First-principles data

Calculations on tetragonal BaZn3In (space group I4mm, #107) with DFT (LDA) yield a formation energy per atom of -0.2 eV per atom. With SevenNet-0 (machine-learned potential), we obtain for tetragonal TaRh4Al5 (space group P4/mmm, #123) a formation energy per atom of -1.0 eV per atom. With MS-B86bl, we obtain for W2V2CN3 (space group Pm) a mean density of states in a window of roughly ±0.2 eV centred on E_F of 0.392 states/eV per atom. Calculations on monoclinic ZnCd2Al3Bi3Te3 (space group Cm, #8) with hybrid DFT (HSE06) yield a hole conductivity effective mass (directional harmonic mean) of 0.095 m₀ and an enthalpy of mixing ΔH_mix from the R3m end members CdAlBiTe and ZnAlBiTe of -0.805 meV atom⁻¹. Calculations on tetragonal Co2HfSi2 (space group I4/mmm, #139) (strained +3.6% in shear between [100] and [001]) with DFT-PBEsol (remark: without LO-TO splitting) yield a highest-frequency Γ mode without LO–TO splitting of 532 cm^-1. Calculations on tetragonal Ag4Au4Ge (space group I4/mmm, #139) with DFT-PBEsol yield a formation energy per atom of 0.0 eV per atom. With r2SCAN+D3(BJ), we obtain for 1T-TaTe2 (space group P-3m1, #164) a unit-cell parameter a of 3.694 angstrom, a c-axis lattice parameter of 6.907 angstrom, a density of 8.874 g/cm3, a mean NN distance of 2.788 angstrom and an average bond length from Te to its 3 closest atoms of 2.788 angstrom. When TaTe2 (P-3m1) is measured, a = 3.7 Å (film, 1 layer, RHEED at room temperature). When TaTe2 (phase not stated) is measured, the density is 9.4 g/cm³ (monoclinic). Calculations on monoclinic In2SbGaAlAs5 (space group Cm, #8) (uniaxial strain ∥ [001]: +4.5%) with DFT (r2SCAN) yield a unit-cell parameter a of 20.86 angstrom, a lattice parameter b of 4.108 angstrom, a c-axis lattice parameter of 6.451 angstrom, a density of 5.039 g/cm3, a mean NN distance of 2.529 angstrom and a minimum first-shell distance around Al of 2.444 angstrom.